DFT results

[SevenNet-0 (machine-learned potential)] B2 MgAu (Pm-3m, #221): bulk modulus = 82 GPa
[DFT (PBEsol)] B2 AuZn: bulk modulus = 147 GPa [measured: bulk modulus 122 GPa (neutron scattering in a pressure cell)]
[MACE-MPA-0+D3(BJ) (machine-learned potential)] Mg4TiSiO8 (F-43m): bulk modulus = 168 GPa
[DFT (PBE)] tetragonal Ba2SnO4 (barium orthostannate) (I4/mmm, #139): bulk modulus = 95 GPa